formula & symmetry & system & functional & result & lab value \\
\hline
InAl$_5$Sb$_6$ & Pm, monoclinic & biaxial ε$_∥$ = +1%, (001) plane & PET-OMAD-S (machine-learned potential) & volume 30 Å³/atom & - \\
BaGe$_4$O$_9$ & P321, trigonal & biaxial ε$_∥$ = -0.8%, (11$\bar{2}$0) plane & r2SCAN & lattice constant a 11.60 Å; lattice constant c 4.717 Å; density 5.145 g/cm³; mean distance to the nearest neighbour 1.827 Å; shortest distance from Ge to its first shell of neighbours 1.737 Å; longest distance from Ge to its first shell of neighbours 1.901 Å & unstrained BaGe4O9 (P321): a = 11.61, c = 4.74 Å (X-ray powder diffraction); unstrained BaGe4O9 (hexagonal): density = 5.09 g/cm³ \\
L12 FePd$_3$ & - & at 2.5 GPa & PBEsol+DMFT & largest lasting moment of a d shell in the paramagnet 2.999 μB; largest instantaneous moment of a d shell 3.106 μB & - \\
Ga$_4$BP$_5$ & R3m, rhombohedral & at 6 GPa & HSE06 & calculated smallest direct gap 1.533 eV; hole mass (harmonic mean over directions) 0.246 m_e & - \\
ScPtAu$_2$ & P4/mmm, tetragonal & - & HSE06 & volume 17 Å³/atom & - \\
Ca2Pd2Zn & Immm & +1.8% shear strain between [010] and [100] & HSE12 & density of states within about 0.2 eV of the Fermi level 0.302 states/eV per atom; energy relative to the unstrained cell 0.819 meV/atom; shear stress 0.663 GPa & - \\
CrPt4CoP & P4/mmm & - & PET-OMat-S (machine-learned potential) & bulk modulus 186 GPa & - \\
Re$_4$Fe$_2$PtCo$_3$ & P4mm, tetragonal & - & r2SCAN-L & density of states within about 0.2 eV of the Fermi level 0.907 states/eV per atom; spin polarisation near the Fermi level -11.16 %; largest spin moment on one atom 2.135 μB & - \\